Relaxed structures from a DFT study of interstitial As in ZnTe (F-43m)

They can include metastable forms and reference structures, such as a clean host or a free molecule. Learned potentials proposed many of the starting structures, and made any amorphous part.

A periodic cell (1 As, 27 Te and 27 Zn atoms, net moment 1 μB), relaxed in DD-RSH-CAM with forces of up to 0.12 eV/Å left:
55
Lattice="9.1221 0 -9.1221 0 9.1221 -9.1221 9.1221 9.1221 0" pbc="T T T"
Zn 18.218 18.212 -18.203
Te 10.603 10.663 -16.737
Te 13.654 13.688 -16.699
Te 16.703 16.687 -16.682
Zn 12.124 9.31 -15.157
Zn 9.12 12.14 -15.174
Zn 15.172 12.206 -15.169
Zn 15.18 18.221 -15.175
Zn 18.203 15.161 -15.147
Te 7.576 10.633 -13.678
Te 10.611 13.672 -13.657
Te 10.572 7.565 -13.621
Te 13.696 10.665 -13.633
Te 16.69 13.655 -13.613
Te 13.671 16.688 -13.648
Zn 9.149 9.172 -12.206
Zn 12.123 12.146 -12.153
Zn 6.084 12.153 -12.152
Zn 12.101 6.041 -12.134
Zn 15.171 9.089 -12.129
Zn 18.208 12.107 -12.122
Zn 15.158 15.172 -12.09
Zn 12.144 18.187 -12.127
Te 7.705 7.601 -10.747
Te 4.488 10.697 -10.676
Te 10.581 4.531 -10.613
Te 13.634 7.564 -10.632
Te 10.626 10.625 -10.626
Te 16.685 10.595 -10.597
Te 13.608 13.612 -10.619
Te 7.571 13.673 -10.625
Te 10.636 16.685 -10.578
Zn 6.329 9.494 -9.362
Zn 12.133 3.075 -9.095
Zn 9.055 6.045 -9.086
Zn 15.177 6.087 -9.103
Zn 12.13 9.097 -9.102
Zn 9.096 12.148 -9.14
Zn 15.169 12.145 -9.084
Zn 12.092 15.145 -9.013
Te 5.435 7.274 -8.468
Te 10.601 7.566 -7.594
Te 13.647 10.598 -7.572
Te 10.553 13.582 -7.555
Te 7.588 4.488 -7.533
Te 7.636 10.698 -7.519
As 3.604 7.107 -6.657
Zn 9.095 9.066 -6.054
Zn 5.988 6.024 -6.026
Zn 12.127 6.082 -6.049
Zn 12.12 12.106 -6.042
Te 7.537 7.56 -4.555
Te 4.512 4.472 -4.491
Te 10.604 10.574 -4.515
Zn 9.097 6.083 -3.013

A periodic cell (1 As, 27 Te and 27 Zn atoms, charge +3), relaxed in HSE06 with forces of up to 0.10 eV/Å left:
55
Lattice="9.1221 0 -9.1221 0 9.1221 -9.1221 9.1221 9.1221 0" pbc="T T T"
Te 10.639 10.647 -16.731
Te 13.672 13.686 -16.701
Te 16.724 16.726 -16.726
Zn 9.143 6.136 -15.234
Zn 12.101 9.118 -15.232
Te 10.643 7.6 -13.669
Te 7.592 10.659 -13.667
Te 13.661 10.686 -13.659
Te 10.674 13.689 -13.652
Te 16.699 13.686 -13.673
Te 13.676 16.698 -13.677
As 13.553 13.665 -13.553
Zn 9.106 9.12 -12.209
Zn 6.239 6.229 -12.067
Zn 15.238 9.114 -12.096
Zn 11.984 11.999 -11.972
Te 13.653 13.688 -10.667
Te 10.642 4.569 -10.643
Te 13.667 7.598 -10.646
Te 7.651 7.675 -10.555
Te 16.732 10.647 -10.637
Te 4.56 10.653 -10.646
Te 7.584 13.685 -10.649
Te 10.627 16.759 -10.626
Te 10.527 10.551 -10.526
Zn 9.108 0.019 -9.105
Zn 6.138 2.994 -9.086
Zn 9.124 6.038 -9.118
Zn 2.957 6.175 -9.06
Zn 12.211 9.12 -9.103
Zn 6.024 9.153 -9.103
Zn 9.092 12.236 -9.091
Te 7.59 4.581 -7.583
Te 4.562 7.61 -7.578
Te 10.556 7.677 -7.65
Te 7.63 10.607 -7.631
Te 13.667 10.659 -7.589
Te 10.646 13.684 -7.583
Zn 12.07 6.229 -6.237
Zn 6.18 12.11 -6.178
Zn 6.138 0.048 -6.134
Zn 9.099 2.995 -6.129
Zn 3.046 3.067 -6.055
Zn 6.059 6.084 -6.054
Zn 9.104 9.155 -6.021
Te 4.556 4.566 -4.555
Te 7.58 7.61 -4.559
Te 10.645 10.654 -4.56
Zn 2.995 0.044 -2.995
Zn 0.021 3.021 -3.002
Zn 6.058 3.066 -3.045
Zn 3.044 6.077 -3.045
Zn 9.065 6.176 -2.955
Zn 3.006 3.021 -0.019
Zn 6.114 6.136 -0.023

A periodic cell (1 As, 27 Te and 27 Zn atoms, charge +2, atomic moments summing to 0.6 μB), relaxed in HSE06:
55
Lattice="9.1221 0 -9.1221 0 9.1221 -9.1221 9.1221 9.1221 0" pbc="T T T"
Te 10.573 10.653 -16.71
Te 13.649 13.71 -16.711
Te 16.619 16.754 -16.746
Zn 15.214 12.227 -15.232
Zn 18.001 15.117 -15.215
Te 7.496 10.698 -13.701
Te 10.615 13.747 -13.687
Te 13.651 16.752 -13.683
Te 10.352 7.571 -13.572
Te 13.755 10.781 -13.567
Te 16.643 13.658 -13.605
Zn 6.039 6.153 -12.151
Zn 8.992 9.347 -12.087
Zn 12.07 12.272 -12.127
Te 7.664 7.598 -10.677
Te 13.633 7.66 -10.667
Te 4.574 10.653 -10.692
Te 16.671 10.716 -10.664
Te 7.569 13.739 -10.654
Te 10.642 4.574 -10.65
Te 10.618 10.724 -10.61
Te 13.678 13.712 -10.648
Te 10.624 16.783 -10.63
Zn 6.26 9.268 -9.257
Zn 15.125 6.101 -9.169
Zn 18.104 9.141 -9.213
Zn 12.141 15.228 -9.179
Zn 6.046 3.085 -9.104
Zn 9.165 6.118 -9.105
Zn 12.136 9.179 -9.12
Zn 9.104 12.28 -9.116
Te 4.84 7.537 -7.823
Te 7.648 4.551 -7.635
Te 10.639 7.649 -7.607
Te 7.633 10.717 -7.595
Te 13.641 10.697 -7.612
Te 10.627 13.781 -7.567
As 1.758 8.062 -6.949
Zn 3.784 9.344 -6.291
Zn 3.015 3.086 -6.085
Zn 6.192 6.066 -6.064
Zn 12.136 6.142 -6.088
Zn 9.137 9.175 -6.092
Zn 15.117 9.166 -6.092
Zn 9.059 3.1 -5.978
Te 4.54 4.633 -4.62
Te 7.624 7.648 -4.574
Te 10.639 10.684 -4.57
Zn 6.032 3.145 -3.055
Zn 3.067 6.1 -3.055
Zn 12.138 9.161 -3.065
Zn 0.015 3.056 -3.043
Zn 9.101 6.134 -3.024
Zn 6.115 9.114 -3.026
Zn 3.145 3.099 -0.083

A periodic cell (1 As, 27 Te and 27 Zn atoms, charge +1), relaxed in HSE06:
55
Lattice="9.1221 0 -9.1221 0 9.1221 -9.1221 9.1221 9.1221 0" pbc="T T T"
Te 10.502 10.633 -16.707
Te 13.645 13.7 -16.728
Te 16.597 16.754 -16.748
Zn 17.981 15.138 -15.228
Zn 9.075 12.197 -15.108
Te 7.445 10.741 -13.7
Te 10.615 13.74 -13.684
Te 13.648 16.749 -13.684
Te 13.787 10.777 -13.595
Te 16.629 13.631 -13.636
Te 10.187 7.563 -13.513
Zn 9.117 3.057 -12.162
Zn 12.078 6.172 -12.197
Zn 15.154 15.237 -12.166
Zn 8.956 9.399 -12.091
Zn 12.091 12.247 -12.145
Te 7.686 7.575 -10.722
Te 13.613 7.663 -10.691
Te 4.567 10.68 -10.695
Te 16.678 10.697 -10.658
Te 7.557 13.76 -10.655
Te 10.66 4.537 -10.641
Te 10.61 10.736 -10.614
Te 13.639 13.724 -10.641
Te 10.619 16.8 -10.625
Zn 6.304 9.282 -9.327
Zn 15.105 6.128 -9.167
Zn 18.11 9.146 -9.167
Zn 9.168 6.093 -9.123
Zn 3.021 6.189 -9.104
Zn 12.133 9.182 -9.129
Zn 3.09 12.144 -9.123
Zn 15.16 12.212 -9.135
Zn 9.12 12.311 -9.118
Te 5.014 7.493 -7.935
Te 7.67 4.512 -7.643
Te 10.637 7.639 -7.616
Te 7.65 10.719 -7.629
Te 13.626 10.712 -7.615
Te 10.614 13.804 -7.565
As 1.937 8.178 -6.761
Zn 2.996 3.109 -6.095
Zn 6.226 6.047 -6.099
Zn 12.141 6.127 -6.091
Zn 4.006 9.034 -6.125
Zn 9.138 9.177 -6.101
Zn 15.108 9.165 -6.104
Zn 6.09 12.208 -6.142
Te 4.489 4.707 -4.636
Te 7.63 7.643 -4.577
Te 10.637 10.688 -4.572
Zn 5.978 3.214 -3.069
Zn 12.134 9.163 -3.06
Zn 9.12 6.148 -3.016
Zn 6.121 9.132 -3.025

A periodic cell (1 As, 27 Te and 27 Zn atoms, atomic moments summing to 0.6 μB), relaxed in HSE06 with forces of up to 0.14 eV/Å left:
55
Lattice="9.1221 0 -9.1221 0 9.1221 -9.1221 9.1221 9.1221 0" pbc="T T T"
Te 13.741 13.641 -16.754
Te 10.703 10.698 -16.686
Te 16.635 16.714 -16.632
Zn 12.225 15.164 -15.237
Te 16.758 13.643 -13.751
Te 10.658 7.567 -13.72
Te 7.622 10.632 -13.689
Te 13.722 10.575 -13.729
Te 10.697 13.602 -13.742
Te 13.753 16.673 -13.736
Zn 9.149 9.1 -12.191
Zn 12.209 12.103 -12.196
Zn 9.218 15.163 -12.222
Zn 15.254 15.153 -12.214
As 11.593 16.237 -11.575
Te 10.669 4.564 -10.667
Te 7.623 7.566 -10.684
Te 13.722 7.567 -10.657
Te 10.677 10.597 -10.671
Te 16.682 10.705 -10.717
Te 7.626 13.621 -10.699
Te 13.768 13.584 -10.692
Te 4.6 10.659 -10.64
Te 9.763 16.361 -9.771
Zn 6.11 9.092 -9.16
Zn 9.16 12.143 -9.155
Zn 6.138 15.168 -9.156
Zn 12.242 15.152 -9.236
Zn 6.097 3.032 -9.107
Zn 9.148 6.087 -9.141
Zn 12.199 9.099 -9.141
Zn 8.89 0.355 -8.91
Te 4.571 7.563 -7.664
Te 7.629 4.552 -7.623
Te 10.688 7.566 -7.616
Te 7.642 10.593 -7.648
Te 13.698 10.624 -7.615
Te 10.708 13.627 -7.639
Zn 3.07 3.037 -6.103
Zn 9.118 3.044 -6.082
Zn 6.109 6.082 -6.107
Zn 3.064 9.069 -6.116
Zn 9.158 9.094 -6.113
Zn 6.121 12.104 -6.122
Zn 9.169 15.167 -6.141
Zn 6.057 0.033 -6.045
Te 4.59 4.549 -4.59
Te 7.661 7.568 -4.573
Te 10.631 10.672 -4.617
Zn 3.061 0.183 -3.087
Zn 6.094 3.032 -3.064
Zn 0.032 3.079 -3.07
Zn 3.077 6.08 -3.073
Zn 6.112 9.072 -3.066
Zn 3.068 3.07 -0.028

A periodic cell (1 As, 27 Te and 27 Zn atoms, charge -3), relaxed in HSE06:
55
Lattice="9.1221 0 -9.1221 0 9.1221 -9.1221 9.1221 9.1221 0" pbc="T T T"
Te 13.767 13.719 -17.019
Te 10.671 10.678 -16.695
Te 16.745 16.754 -16.737
Zn 15.087 12.237 -15.093
Zn 12.335 15.025 -15.035
Te 16.994 13.7 -13.753
Te 10.62 7.617 -13.668
Te 13.701 10.265 -13.661
Te 7.613 10.641 -13.674
As 13.647 13.523 -13.708
Te 13.677 16.98 -13.692
Te 10.347 13.726 -13.599
Zn 14.992 14.998 -12.364
Zn 12.263 12.244 -12.263
Zn 6.087 12.17 -12.157
Zn 12.153 6.107 -12.149
Zn 9.084 9.102 -12.095
Te 7.504 7.488 -10.745
Te 10.663 10.644 -10.672
Te 16.715 10.666 -10.656
Te 10.631 4.57 -10.633
Te 13.665 7.619 -10.616
Te 4.573 10.639 -10.63
Te 7.619 13.656 -10.622
Te 10.629 16.753 -10.628
Te 13.617 13.699 -10.359
Zn 6.157 9.104 -9.162
Zn 9.136 0.07 -9.112
Zn 6.075 3.055 -9.077
Zn 9.115 6.171 -9.134
Zn 12.097 9.112 -9.089
Zn 9.123 12.1 -9.118
Zn 2.999 6.122 -9.034
Te 7.617 4.569 -7.617
Te 4.58 7.621 -7.627
Te 7.572 10.646 -7.575
Te 13.673 10.639 -7.611
Te 10.628 13.661 -7.617
Te 10.717 7.506 -7.529
Zn 6.098 0.074 -6.094
Zn 3.044 3.053 -6.083
Zn 9.087 3.069 -6.06
Zn 0.089 6.116 -6.119
Zn 6.099 6.106 -6.098
Zn 3.025 9.049 -6.099
Zn 9.159 9.113 -6.149
Te 4.566 4.574 -4.561
Te 7.627 7.622 -4.585
Te 10.636 10.642 -4.574
Zn 0.045 3.061 -3.055
Zn 3.03 0.076 -3.028
Zn 9.017 6.133 -2.987
Zn 6.124 9.029 -3
Zn 6.137 6.13 -0.097
Zn 3.061 3.068 -0.039

A periodic cell (1 As, 27 Te and 27 Zn atoms, charge -2, atomic moments summing to 0.6 μB), relaxed in HSE06:
55
Lattice="9.1221 0 -9.1221 0 9.1221 -9.1221 9.1221 9.1221 0" pbc="T T T"
Te 13.769 13.699 -16.936
Te 10.67 10.663 -16.695
Te 16.743 16.752 -16.728
Zn 15.092 12.177 -15.103
Zn 12.315 15.178 -15.052
Te 10.62 7.584 -13.673
Te 13.698 10.329 -13.669
Te 7.633 10.653 -13.667
As 13.636 13.68 -13.727
Te 16.908 13.673 -13.75
Te 13.676 17.089 -13.693
Te 10.428 13.7 -13.595
Zn 15 15.134 -12.362
Zn 12.262 12.177 -12.273
Zn 12.157 6.086 -12.151
Zn 6.085 12.165 -12.158
Zn 9.093 9.093 -12.111
Te 7.52 7.501 -10.728
Te 10.659 10.623 -10.664
Te 16.716 10.648 -10.654
Te 10.637 4.553 -10.631
Te 13.674 7.585 -10.615
Te 4.578 10.652 -10.611
Te 7.615 13.655 -10.626
Te 10.637 16.752 -10.627
Te 13.617 13.673 -10.455
Zn 6.137 9.093 -9.153
Zn 9.137 0.055 -9.108
Zn 6.077 3.051 -9.104
Zn 2.997 6.092 -9.071
Zn 9.112 6.135 -9.134
Zn 12.118 9.102 -9.097
Zn 9.126 12.102 -9.119
Te 7.613 4.552 -7.609
Te 4.573 7.585 -7.626
Te 7.582 10.623 -7.584
Te 13.668 10.653 -7.631
Te 10.634 13.657 -7.614
Te 10.695 7.52 -7.549
Zn 6.123 0.125 -6.119
Zn 3.046 3.047 -6.08
Zn 9.112 3.061 -6.06
Zn 0.053 6.088 -6.124
Zn 6.094 6.086 -6.089
Zn 3.022 9.032 -6.101
Zn 9.149 9.102 -6.125
Te 4.565 4.563 -4.559
Te 7.628 7.585 -4.571
Te 10.617 10.653 -4.578
Zn 0.022 3.053 -3.05
Zn 3.005 0.123 -3.001
Zn 9.058 6.108 -2.973
Zn 6.121 9.02 -3.003
Zn 6.15 6.109 -0.06
Zn 3.061 3.06 -0.011

A periodic cell (1 As, 27 Te and 27 Zn atoms, charge +3), relaxed in DD-RSH-CAM:
55
Lattice="9.1221 0 -9.1221 0 9.1221 -9.1221 9.1221 9.1221 0" pbc="T T T"
Te 10.637 10.655 -16.71
Te 13.667 13.676 -16.701
Te 16.713 16.715 -16.715
Zn 12.143 9.121 -15.213
Te 10.644 7.605 -13.667
Te 7.599 10.651 -13.665
Te 13.658 10.744 -13.659
Te 16.703 13.675 -13.673
Te 13.67 16.71 -13.673
Te 10.694 13.708 -13.591
As 13.466 13.567 -13.498
Zn 12.16 6.079 -12.161
Zn 6.242 6.24 -12.154
Zn 9.114 9.119 -12.18
Zn 9.127 3.036 -12.149
Zn 15.215 9.12 -12.144
Zn 11.999 12.001 -11.858
Te 13.636 13.753 -10.67
Te 10.635 4.567 -10.634
Te 13.663 7.606 -10.648
Te 7.64 7.651 -10.577
Te 4.567 10.647 -10.637
Te 16.704 10.659 -10.64
Te 7.6 13.682 -10.644
Te 10.637 16.837 -10.635
Te 10.517 10.523 -10.516
Zn 9.104 0.017 -9.107
Zn 6.089 3.033 -9.112
Zn 12.15 3.033 -9.126
Zn 9.12 6.067 -9.121
Zn 15.21 6.097 -9.127
Zn 2.889 6.222 -9.095
Zn 6.06 9.126 -9.117
Zn 12.178 9.117 -9.113
Zn 9.11 12.183 -9.109
Te 7.596 4.58 -7.592
Te 4.563 7.604 -7.589
Te 10.575 7.646 -7.639
Te 7.635 10.587 -7.639
Te 13.661 10.652 -7.602
Te 10.639 13.68 -7.602
Zn 12.148 6.24 -6.236
Zn 6.233 12.159 -6.232
Zn 6.096 0.016 -6.099
Zn 3.039 3.049 -6.076
Zn 9.117 3.031 -6.088
Zn 0.005 6.093 -6.088
Zn 6.071 6.074 -6.072
Zn 9.118 9.127 -6.063
Te 4.551 4.559 -4.555
Te 7.587 7.603 -4.567
Te 10.634 10.648 -4.57
Zn 3.039 0.024 -3.041
Zn 6.075 3.049 -3.041
Zn 9.098 6.227 -2.891

A periodic cell (1 As, 27 Te and 27 Zn atoms, charge +1), relaxed in DD-RSH-CAM:
55
Lattice="9.1221 0 -9.1221 0 9.1221 -9.1221 9.1221 9.1221 0" pbc="T T T"
Te 13.703 13.728 -16.776
Te 16.669 16.823 -16.831
Te 10.497 10.695 -16.687
Zn 15.19 12.18 -15.217
Zn 17.944 15.206 -15.211
Te 16.651 13.629 -13.656
Te 10.576 13.737 -13.749
Te 13.675 16.721 -13.696
Te 10.191 7.664 -13.552
Te 7.404 10.725 -13.635
Te 13.713 10.796 -13.583
Zn 12.01 6.226 -12.175
Zn 12.012 12.309 -12.157
Zn 15.191 15.208 -12.17
Zn 8.974 9.436 -12.017
Te 7.699 7.57 -10.737
Te 13.597 7.677 -10.724
Te 16.663 10.697 -10.709
Te 7.579 13.713 -10.651
Te 13.664 13.681 -10.663
Te 10.638 16.746 -10.655
Te 10.627 4.549 -10.643
Te 4.555 10.652 -10.647
Te 10.621 10.773 -10.55
Zn 15.187 6.213 -9.257
Zn 6.374 9.279 -9.293
Zn 6.075 3.049 -9.121
Zn 9.124 6.079 -9.116
Zn 12.151 9.135 -9.122
Zn 3.055 12.17 -9.119
Zn 12.154 15.212 -9.128
Zn 9.129 12.324 -8.989
Te 5.003 7.475 -8.009
Te 7.614 4.531 -7.611
Te 10.633 7.608 -7.618
Te 7.648 10.707 -7.568
Te 13.66 10.665 -7.607
Te 10.636 13.822 -7.487
As 1.98 8.243 -6.794
Zn 4.09 9.115 -6.234
Zn 6.093 6.075 -6.086
Zn 12.17 6.091 -6.097
Zn 9.126 9.125 -6.084
Zn 15.193 9.119 -6.091
Zn 12.155 12.168 -6.081
Zn 8.971 3.05 -5.946
Te 4.428 4.713 -4.595
Te 7.586 7.613 -4.578
Te 10.639 10.646 -4.565
Zn 6.08 9.128 -3.055
Zn 9.123 12.168 -3.05
Zn 5.923 3.202 -3.037
Zn 9.116 6.093 -3.039
Zn 12.163 9.125 -3.049
Zn 9.109 9.253 -0.145

A periodic cell (1 As, 27 Te and 27 Zn atoms, atomic moments summing to 0.6 μB), relaxed in DD-RSH-CAM:
55
Lattice="9.1221 0 -9.1221 0 9.1221 -9.1221 9.1221 9.1221 0" pbc="T T T"
Te 10.698 10.671 -16.681
Te 13.706 13.647 -16.744
Te 16.683 16.697 -16.663
Zn 9.116 12.151 -15.204
Zn 12.172 15.193 -15.216
Te 10.698 13.575 -13.762
Te 16.846 13.648 -13.798
Te 13.793 16.653 -13.784
Te 10.655 7.571 -13.698
Te 7.611 10.618 -13.687
Te 13.708 10.607 -13.698
Zn 9.256 15.186 -12.299
Zn 15.352 15.184 -12.3
Zn 9.126 9.115 -12.164
Zn 12.177 12.147 -12.16
Zn 6.083 12.153 -12.16
As 11.665 16.188 -11.656
Te 7.617 7.569 -10.659
Te 4.565 10.615 -10.658
Te 10.661 10.61 -10.652
Te 16.691 10.672 -10.694
Te 7.621 13.64 -10.706
Te 13.838 13.603 -10.739
Te 10.654 4.535 -10.646
Te 13.696 7.576 -10.643
Te 9.84 16.321 -9.837
Zn 12.317 15.186 -9.269
Zn 6.086 3.032 -9.116
Zn 9.126 6.073 -9.125
Zn 6.088 9.113 -9.131
Zn 12.169 9.117 -9.12
Zn 3.053 12.157 -9.13
Zn 9.125 12.157 -9.128
Zn 6.094 15.191 -9.13
Zn 8.966 0.298 -8.967
Te 10.781 13.604 -7.684
Te 7.614 4.535 -7.604
Te 4.567 7.575 -7.626
Te 10.654 7.574 -7.605
Te 7.612 10.613 -7.62
Te 13.701 10.616 -7.605
Zn 9.269 15.19 -6.227
Zn 6.087 0.004 -6.085
Zn 3.051 3.033 -6.081
Zn 6.085 6.071 -6.081
Zn 3.047 9.108 -6.079
Zn 9.125 9.112 -6.09
Zn 6.091 12.154 -6.083
Te 4.573 4.533 -4.565
Te 7.633 7.576 -4.559
Te 10.606 10.67 -4.619
Zn 3.054 0.149 -3.181
Zn 0.004 3.044 -3.043
Zn 3.049 6.073 -3.044
Zn 6.083 9.109 -3.043

A periodic cell (1 As, 27 Te and 27 Zn atoms, charge -3), relaxed in DD-RSH-CAM with forces of up to 0.13 eV/Å left:
55
Lattice="9.1221 0 -9.1221 0 9.1221 -9.1221 9.1221 9.1221 0" pbc="T T T"
Te 13.807 13.715 -17.04
Te 10.67 10.659 -16.71
Te 16.733 16.731 -16.745
Zn 15.067 12.17 -15.06
Zn 12.309 14.91 -15.064
Te 10.632 7.608 -13.705
Te 7.609 10.631 -13.698
As 13.651 13.493 -13.701
Te 16.945 13.702 -13.7
Te 13.632 16.935 -13.745
Te 13.756 10.214 -13.627
Te 10.323 13.73 -13.583
Zn 12.299 12.168 -12.299
Zn 14.907 15.045 -12.312
Zn 12.157 6.086 -12.167
Zn 6.089 12.162 -12.161
Zn 9.116 9.116 -12.148
Te 7.519 7.512 -10.735
Te 13.653 7.658 -10.679
Te 10.669 10.665 -10.681
Te 10.654 4.549 -10.638
Te 4.56 10.634 -10.648
Te 16.783 10.7 -10.598
Te 7.61 13.703 -10.649
Te 10.64 16.739 -10.638
Te 13.574 13.723 -10.334
Zn 6.075 3.055 -9.114
Zn 9.123 6.103 -9.13
Zn 0.014 9.127 -9.116
Zn 6.114 9.129 -9.143
Zn 12.144 9.125 -9.115
Zn 9.126 12.161 -9.128
Zn 3.03 6.213 -8.969
Te 7.616 4.55 -7.612
Te 4.613 7.664 -7.578
Te 13.698 10.637 -7.615
Te 7.587 10.674 -7.584
Te 10.638 13.693 -7.603
Te 10.719 7.515 -7.539
Zn 6.09 0.014 -6.088
Zn 3.043 3.045 -6.089
Zn 9.12 3.048 -6.075
Zn 0.016 6.082 -6.088
Zn 6.09 6.08 -6.089
Zn 3.036 9.111 -6.088
Zn 9.137 9.127 -6.106
Te 4.571 4.563 -4.566
Te 7.58 7.665 -4.601
Te 10.648 10.64 -4.563
Zn 0.025 3.054 -3.057
Zn 3.045 0.017 -3.04
Zn 8.979 6.215 -3.038
Zn 6.225 9.108 -2.9
Zn 6.088 6.207 -0.147
Zn 3.056 3.05 -0.005

A periodic cell (1 As, 27 Te and 27 Zn atoms, charge -2, atomic moments summing to 0.7 μB), relaxed in DD-RSH-CAM with forces of up to 0.11 eV/Å left:
55
Lattice="9.1221 0 -9.1221 0 9.1221 -9.1221 9.1221 9.1221 0" pbc="T T T"
Te 13.737 13.655 -16.917
Te 10.656 10.638 -16.721
Te 16.727 16.721 -16.729
Zn 15.068 12.165 -15.062
Zn 12.318 15.201 -15.051
Te 10.641 7.595 -13.691
Te 7.618 10.635 -13.696
Te 16.915 13.671 -13.729
As 13.697 13.76 -13.708
Te 13.745 10.318 -13.627
Te 10.467 13.66 -13.641
Te 13.629 17.115 -13.639
Zn 12.313 12.168 -12.312
Zn 15.053 15.205 -12.315
Zn 9.125 9.118 -12.153
Zn 6.088 12.16 -12.161
Te 7.554 7.545 -10.704
Te 10.676 10.657 -10.677
Te 10.64 4.546 -10.645
Te 13.647 7.543 -10.586
Te 4.55 10.647 -10.638
Te 16.727 10.629 -10.645
Te 7.609 13.681 -10.647
Te 10.64 16.729 -10.649
Te 13.652 13.66 -10.473
Zn 6.085 3.04 -9.115
Zn 3.038 6.082 -9.115
Zn 9.125 6.096 -9.126
Zn 6.093 9.123 -9.129
Zn 12.15 9.124 -9.116
Zn 9.123 12.157 -9.126
Zn 6.101 15.199 -9.135
Te 7.614 4.55 -7.612
Te 10.695 7.545 -7.55
Te 4.563 7.598 -7.62
Te 13.696 10.639 -7.621
Te 7.578 10.655 -7.589
Te 10.648 13.688 -7.618
Zn 6.092 0.023 -6.095
Zn 3.046 3.045 -6.093
Zn 9.118 3.039 -6.081
Zn 0.021 6.088 -6.095
Zn 6.085 6.088 -6.089
Zn 3.037 9.106 -6.086
Zn 9.12 9.118 -6.098
Te 4.57 4.555 -4.568
Te 7.62 7.587 -4.555
Te 10.583 10.692 -4.613
Zn 2.902 0.156 -3.031
Zn 0.007 3.041 -3.04
Zn 3.038 6.079 -3.047
Zn 9.109 6.079 -3.031
Zn 6.101 8.974 -2.906
Zn 0.003 0.001 -0.001
Zn 3.039 3.041 -0.011

A periodic cell (27 Te and 27 Zn atoms), relaxed in DD-RSH-CAM:
54
Lattice="9.1221 0 -9.1221 0 9.1221 -9.1221 9.1221 9.1221 0" pbc="T T T"
Te 13.712 13.74 -16.776
Te 10.639 10.656 -16.729
Te 16.715 16.737 -16.74
Zn 9.119 6.087 -15.207
Zn 12.157 9.13 -15.201
Zn 15.193 12.183 -15.206
Te 10.626 7.613 -13.689
Te 7.596 10.651 -13.688
Te 13.675 10.661 -13.697
Te 10.641 13.692 -13.695
Te 16.716 13.703 -13.682
Te 13.678 16.733 -13.689
Zn 9.118 3.05 -12.166
Zn 6.083 6.096 -12.157
Zn 9.114 9.123 -12.159
Zn 12.161 12.172 -12.164
Te 13.629 7.662 -10.705
Te 16.717 10.65 -10.651
Te 10.631 10.656 -10.651
Te 7.594 13.702 -10.657
Te 10.632 4.576 -10.649
Te 7.558 7.658 -10.601
Te 4.555 10.658 -10.639
Te 13.678 13.693 -10.647
Te 10.635 16.735 -10.65
Zn 15.199 6.212 -9.252
Zn 9.12 0.01 -9.122
Zn 6.081 3.048 -9.125
Zn 12.162 3.056 -9.121
Zn 3.039 6.091 -9.127
Zn 9.115 6.095 -9.129
Zn 12.158 9.135 -9.12
Zn 9.126 12.179 -9.127
Zn 6.08 9.259 -8.999
Te 7.595 4.571 -7.607
Te 4.557 7.621 -7.601
Te 10.637 7.611 -7.609
Te 7.646 10.705 -7.553
Te 13.678 10.652 -7.607
Te 10.643 13.698 -7.606
Zn 6.08 0.007 -6.084
Zn 3.038 3.047 -6.082
Zn 9.118 3.047 -6.083
Zn 6.079 6.087 -6.081
Zn 12.165 6.088 -6.089
Zn 9.126 9.122 -6.078
Te 4.556 4.568 -4.566
Te 7.596 7.609 -4.566
Te 10.64 10.652 -4.561
Zn 3.033 6.083 -3.051
Zn 6.083 9.135 -3.052
Zn 3.043 0.006 -3.042
Zn 6.079 3.047 -3.042
Zn 9.124 6.087 -3.046

A periodic cell (1 As, 27 Te and 27 Zn atoms, charge -1), relaxed in HSE06:
55
Lattice="9.1221 0 -9.1221 0 9.1221 -9.1221 9.1221 9.1221 0" pbc="T T T"
Te 13.763 13.663 -16.766
Te 10.717 10.699 -16.705
Te 16.579 16.719 -16.582
Zn 9.112 12.116 -15.224
Zn 12.214 15.125 -15.216
Zn 15.11 18.231 -15.113
Te 10.68 13.543 -13.777
Te 16.775 13.661 -13.766
Te 10.655 7.561 -13.734
Te 7.601 10.605 -13.698
Te 13.734 10.561 -13.742
Te 13.682 16.653 -13.677
Zn 9.146 9.091 -12.195
Zn 12.218 12.1 -12.222
Zn 6.119 12.153 -12.169
Zn 15.23 15.124 -12.215
Zn 9.372 15.291 -12.249
As 11.536 16.273 -11.533
Te 7.674 13.646 -10.764
Te 10.671 4.572 -10.669
Te 7.61 7.558 -10.687
Te 13.729 7.561 -10.657
Te 10.677 10.592 -10.68
Te 16.697 10.696 -10.72
Te 13.783 13.542 -10.69
Te 4.618 10.678 -10.622
Te 9.663 16.366 -9.648
Zn 12.267 15.283 -9.38
Zn 9.172 12.186 -9.173
Zn 6.201 15.16 -9.188
Zn 9.14 6.086 -9.137
Zn 6.12 9.095 -9.14
Zn 12.193 9.091 -9.146
Zn 15.224 12.115 -9.113
Zn 8.894 0.355 -8.9
Te 4.584 7.555 -7.667
Te 7.662 10.619 -7.657
Te 10.769 13.646 -7.684
Te 7.622 4.532 -7.625
Te 10.688 7.557 -7.608
Te 13.695 10.604 -7.604
Zn 9.192 15.162 -6.208
Zn 6.102 6.062 -6.101
Zn 3.064 9.062 -6.133
Zn 9.152 9.096 -6.109
Zn 6.127 12.112 -6.125
Zn 12.165 12.148 -6.12
Te 4.585 4.526 -4.59
Te 7.665 7.557 -4.582
Te 10.633 10.669 -4.601
Zn 0.023 3.086 -3.079
Zn 3.083 6.082 -3.085
Zn 6.125 9.062 -3.067
Zn 3.009 0.201 -2.985
Zn 3.085 3.088 -0.019
